First-principles data

When β-dialuminium titanium pentaoxide is calculated with DFT-r2SCAN, the bulk modulus is 203 GPa.

When Hg5SnSe5Te (Pmm2, No. 25) is calculated with GAM, the volume is 35.3 Å³ per atom.

When cubic perovskite KYbF3 is calculated with DFT-PBEsol, the mean electron effective mass is 0.52 electron masses.

We ran LDA+SOC on NbAg2 (Immm, No. 71) (remark: doubtful: it includes the strain energy of another functional's geometry) and found that its formation energy is 0.25 eV per atom.

We ran DFT-HSE06 on Sr3Cu2Zn2Sb4 (P-3m1, No. 164) (remark: doubtful: it includes the strain energy of another functional's geometry) and found that its formation energy is -0.73 eV per atom.

We ran DFT-HSE06 on Fe2NiB (I-4, No. 82) (-0.5% uniaxial strain along [001]) and found that its calculated band gap is 0.00 eV.

We ran PET-OMat-S (machine-learned potential) on FeCo2PdN (P4/mmm, No. 123) and found that its formation energy is -0.09 eV per atom.

We ran rVV10 on O (Cmme) and found that its shear modulus (Hill average) is 5.75 GPa, its Young's modulus (Hill average) is 15.41 GPa, its energy relative to the C2/m structure is -90.49 meV/atom and its Poisson's ratio (Hill average) is 0.339.

When LaCoIr (Imma, No. 74) is calculated with DFT-HSE06, the lowest optical phonon at the zone centre (negative if imaginary) is 69.08 cm⁻¹.

When H3CdSI3 (P1, No. 1) is calculated with r2SCAN+D3(BJ), the calculated smallest direct gap is 2.622 eV.

We ran DFT-r2SCAN on ScInAl2N4 (P4/mmm) and found that its mean electron effective mass is 0.34 electron masses.

We ran DFT-r2SCAN on a 2D sheet of InGa2TeSe2 (+2% uniaxial strain in its plane, at right angles to a shortest lattice vector) and found that its mean electron effective mass is 0.17 electron masses.

When Fe5Ge2Si (Fmmm, No. 69) is calculated with DFT-PBEsol (remark: not the ground state), the density is 8.550 g/cm³, the mean distance to the nearest neighbour is 2.411 Å, the lattice constant a is 5.619 Å, the lattice constant b is 5.622 Å, the lattice constant c is 11.13 Å and the mean distance from the Ge site to its 14 nearest neighbours is 2.592 Å.

When NbCo3Al2 (P4/mmm, No. 123) is calculated with PBEsol+SOC, the density of states within about 0.2 eV of the Fermi level is 0.533 states/eV per atom.

We ran DFT-HSE06 on Lu2AsTe (P3m1) and found that its density of states within about 0.4 eV of the Fermi level is 0.337 states/eV per atom.

We ran SevenNet-l3i5 (machine-learned potential) on Cu2HgSiTe4 (Pmn2_1, No. 31) and found that its formation energy is -0.12 eV per atom.

We ran MEAM (force field) on 3C-carborundum (+2% biaxial strain in the (111) plane, other dimensions held) and found that its energy relative to the unstrained cell is 13.67 meV/atom and its mean in-plane stress, positive in tension is 10.15 GPa.

We ran DFT-PBEsol on VAu2 (Cmcm, No. 63) (-1.5% biaxial strain in the (001) plane) and found that its volume is 15.7 Å³ per atom. Experimentally, unstrained VAu2 (Cmcm) has a volume of 15.93 Å³/atom (diffraction).

When Ba2Sc2O5 (P4/mmm) is calculated with MN12-SX, the calculated band gap is 2.54 eV.

We ran DFT-PBEsol on NaIn2Br3 (C2/m, No. 12) (C2 order with 50% unlike pairs) (remark: doubtful: it relaxed to a cell whose proportions differ from the given one's by over 8%) and found that its calculated band gap is 1.65 eV.

We ran DFT-r2SCAN on VPtGe (P2_1/m, No. 11) and found that its calculated band gap is 0.00 eV.

When CaPdInGe (R3m, No. 160) is calculated with AM05, the density of states within about 0.2 eV of the Fermi level is 0.422 states/eV per atom and the mean Fermi velocity is 6.435 10⁵ m/s.

We ran revTPSS on ScPt2Cd (Fm-3m) and found that its formation energy is -0.79 eV per atom.

When ordered InSe0.5S0.5 (Cm, No. 8) is calculated with DFT (LDA), the mean electron effective mass is 0.25 electron masses.